Calculated properties

We ran r²SCAN on Tl2CoFeTe4 in I-42m and found that its net magnetic moment μ is 0.12 μ_B/atom.
When Gd4BiO4Br in C2/m is calculated with r2SCAN+rVV10, the net magnetic moment μ is 0.00 μ_B/atom.
Experimentally, Cs2CuCl4 (tetragonal layered, I4/mmm) has a saturation moment per atom of 0.1557 μB (in the basal plane, 2 K, SQUID magnetization). When Cs2CuCl4 in Pnma is calculated with r²SCAN (remark: the magnetic order is undecided), the net magnetic moment μ is 0.00 μ_B/atom.
When Ba4Lu2Ti2O11 in R-3m is calculated with HSE06, the net magnetic moment μ is 0.00 μ_B/atom.
We ran r2SCAN+U on V3Tc2F15 in Cm and found that its net magnetic moment μ is 0.10 μ_B/atom.
When ZrPCl in Pmmn is calculated with r2SCAN+rVV10, the net magnetic moment μ is 0.00 μ_B/atom.
We ran r²SCAN on B2 YbMg and found that its net magnetic moment μ is 0.00 μ_B/atom.
When AlSbO4 in P21212 is calculated with PBE, the net magnetic moment μ is 0.00 μ_B/atom.